Crystal  Symmetry  Case  Method  Remark  Result  observed
orthorhombic VFe2B2  Pmm2, no. 25  -  r2SCAN  -  volume per atom 9.3 Å³/atom  -
Ni2FeTaO6  R3  -  HSE06  -  theoretical band gap 3.56 eV  -
LiTi3O5  Cm  compare: mixture  PBEsol  -  PBEsol equilibrium volume 9.42 Å³/atom; E_form at the PBEsol level -2.872 eV/atom; maximum local magnetic moment (PBEsol) 0.00 Bohr magnetons  -
rhombohedral SrRh2Ge  R-3m, no. 166  -  r2SCAN  -  ρ_calc 8.26 g/cc; E_hull (compound itself excluded from the hull) -13 meV/atom; energy of cohesion 4.79 eV/atom; electronic DOS g(EF) 0.44 per eV per atom  -
hexagonal GdPa2Sb3  P63/mmc, no. 194  -  PBE  -  ΔEf -0.63 eV/atom  -
monoclinic Cs3SnF5  Cm, no. 8  -  r2SCAN+rVV10  -  ρ_calc 4.59 g/cc; energy of cohesion 3.95 eV/atom  -
monoclinic K2Cd2O3  P21/c, no. 14  -  r2SCAN  -  ρ_calc 4.58 g/cc; E_hull (compound itself excluded from the hull) 0 meV/atom; energy of cohesion 3.05 eV/atom  -
KNaWO2F4  P4/nmm  -  r2SCAN  -  ΔEf -2.71 eV/atom  -
LuBrF2  Cmcm  -  HSE06+D3  -  theoretical smallest direct band-gap energy Eg,dir 6.09 eV; ρ_calc 5.92 g/cc; E_hull (compound itself excluded from the hull) 20 meV/atom  -
monoclinic VSi2O6  C2/m, no. 12  -  a learned potential, which relaxed it where DFT didn't  -  volume from machine-learning force field relaxation without DFT refinement 12.18 Å³/atom; formation energy from geometry optimization with a machine learning interatomic potential alone -2.909 eV/atom; ML-predicted energy above hull at the ML-relaxed geometry 45 meV/atom  -
witherite (barium carbonate)  -  -  HSE06  -  theoretical band gap 6.29 eV  -
orthorhombic RhPSe  Pmn21, no. 31  -  HSE06  -  theoretical band gap 0.56 eV  -
Hg5Al2Cl8  P-1  -  r2SCAN+D4  -  theoretical smallest direct band-gap energy Eg,dir 1.52 eV  -
tetragonal CrVTcO6  P42nm, no. 102  -  r2SCAN+U  -  volume per atom 10.2 Å³/atom  -
CsCu2Se3  Cmcm  -  r2SCAN  -  ρ_calc 5.12 g/cc; energy of cohesion 3.22 eV/atom; electronic DOS g(EF) 0.365 per eV per atom  -
orthorhombic BeCN2  Cmc21, no. 36  -  r2SCAN  -  ΔEf -0.60 eV/atom  -
Y3NCl6  P-1  -  r2SCAN+rVV10  -  theoretical band gap 3.84 eV  -
hexagonal Pd6Si2P  P-6, no. 174  -  r2SCAN  -  total magnetic moment per atom 0.00 μ_B/atom  -
monoclinic RbCrI3  P21/c, no. 14  -  r2SCAN+rVV10  -  theoretical smallest direct band-gap energy Eg,dir 1.05 eV  -
ScFe2Ge2  Pbcm  -  r2SCAN  -  volume per atom 14.5 Å³/atom  -
tetragonal Ce2GdTh5  I4mm, no. 107  -  r2SCAN  -  maximum local magnetic moment 7.41 Bohr magnetons; saturation magnetization 0.00 T; spin polarization ratio at the Fermi energy (absolute value) 0.0 %; energy by which FM order is favored over the best competing order -6 meV per magnetic atom  -
trigonal PdAsPO6  P312, no. 149  -  r2SCAN  -  maximum local magnetic moment 1.37 Bohr magnetons; saturation magnetization 0.00 T; energy by which FM order is favored over the best competing order -52 meV per magnetic atom  -
orthorhombic BaCe2EuO6  Pmc21, no. 26  -  r2SCAN  the magnetic order is undecided  total magnetic moment per atom 0.70 μ_B/atom  -
TlAuI3  P21/c  -  r2SCAN+rVV10  -  ΔEf -0.34 eV/atom  -
Heusler Co2FeGe  -  -  PBE  -  ρ_calc 8.66 g/cc; E_hull (compound itself excluded from the hull) -17 meV/atom; energy of cohesion 4.83 eV/atom; electronic DOS g(EF) 0.70 per eV per atom  -
monoclinic Ca2CoO4  P21/c, no. 14  -  r2SCAN+U  -  theoretical band gap 0.97 eV  -
rhombohedral BiCu3S8  R-3, no. 148  -  r2SCAN+rVV10  -  ΔEf -0.19 eV/atom  -
NaBiTi2O6  R3  -  HSE06  -  theoretical band gap 4.17 eV  Bi0.5Na0.5TiO3 (rhombohedral perovskite, R3c): band gap 3.3 eV
monoclinic NbTeICl2  P2/c, no. 13  -  HSE06  -  theoretical smallest direct band-gap energy Eg,dir 1.69 eV  -
tetragonal NaGdO2  I41/amd, no. 141  -  r2SCAN  -  total magnetic moment per atom 0.00 μ_B/atom  -
orthorhombic NaTlCa2S4  Cmmm, no. 65  -  r2SCAN+rVV10  -  total magnetic moment per atom 0.00 μ_B/atom  -
orthorhombic lanthanum ditelluride  Pnma, no. 62  -  PBE  -  ρ_calc 6.72 g/cc; E_hull (compound itself excluded from the hull) 129 meV/atom; energy of cohesion 4.29 eV/atom; electronic DOS g(EF) 0.98 per eV per atom  LaTe2 (Fe2As structure, P4/nmm): density 6.82 g/cm³